First-principles data

[GGA-PBEsol] ScTe (scandium monotelluride) [P6₃/mmc]: V/N = 24.4 Å3/atom; vs experiment: volume 24.71 Å³/atom (293 K, diffraction)
[GGA-PBEsol] Zn₂TiSnO₆ [R3], +1% [0001] uniaxial strain: V/N = 10.8 Å3/atom
[GFN1-xTB (tight binding)] Bi₂TeSe [P3m1], under biaxial strain of +1% in the (0001) plane: V/N = 28.9 Å3/atom
[GGA-PBEsol] ZrTaC2 [Pmm2]: V/N = 11.8 Å3/atom
[SevenNet-0 (machine-learned potential)] TiTaW₂ [P4/mmm]: V/N = 16.5 Å3/atom
[Vashishta (force field)] α-quartz SiO2 [P3221]: V/N = 12.6 Å3/atom; vs experiment: volume 12.57 Å³/atom (diffraction)
[PET-OMat-S+D3(BJ) (machine-learned potential)] Al3As2Sb [C222]: V/N = 24.8 Å3/atom
[GGA-PBE] Mg₆ZnO₇ [R3̄m], under biaxial strain of +2.4% in the (0001) plane: V/N = 10.0 Å3/atom
[GGA-PBE] Ge3C [R3m], at 12 GPa: V/N = 15.8 Å3/atom
[PBE+D3(BJ)] WReS₃Se [P3m1]: V/N = 18.0 Å3/atom
[GGA-PBE] NaTlZn₂F₆ [Pmm2]: V/N = 14.2 Å3/atom
[GGA-PBE] VHI [P6₃/mmc], at 2 gigapascals: V/N = 22.6 Å3/atom
[r²SCAN] Ru2Ir5Co5 [P3m1], -2.25% biaxial strain in the (0001) plane (remark: doubtful): V/N = 12.5 Å3/atom
[GGA-PBEsol] GaInO₃ [C2/m], at 2 gigapascals: V/N = 11.4 Å3/atom; vs experiment: GaInO3 (P63/mmc) at ambient pressure: volume 11.42 Å³/atom (diffraction)
[r²SCAN] alpha-tin: V/N = 35.4 Å3/atom; vs experiment: volume 34.19 Å³/atom (diffraction)
[GFN1-xTB (tight binding)] HfTi₃O₈ [C222]: V/N = 10.7 Å3/atom
[GGA-PBEsol] B2 rhodium aluminide [Pm3̄m], at 15 gigapascals: V/N = 12.5 Å3/atom
[GGA-PBEsol] body-centered cubic molybdenum, +1.2% [111] uniaxial strain: V/N = 15.4 Å3/atom; vs experiment: unstrained Mo (Im-3m): volume 15.57 Å³/atom (diffraction)
[GGA-PBEsol] EuMg₂Bi₂ [P3̄m1]: V/N = 30.1 Å3/atom; vs experiment: volume 30.90 Å³/atom (173 K, diffraction)
[GGA-PBE] Cs₃NiCl₅ [I4/mcm]: V/N = 37.4 Å3/atom
[GGA-PBEsol] Ge₃SnO₈ [C2/m]: V/N = 10.1 Å3/atom
[GGA-PBE] TaNbC₂ [P6̄m2]: V/N = 11.5 Å3/atom
[PBE+U] CaCrGeO₅ [C2/c]: V/N = 12.2 Å3/atom
[GGA-PBEsol] Cu₂AsBr [P3m1], -3% [112̄0] uniaxial strain: V/N = 19.7 Å3/atom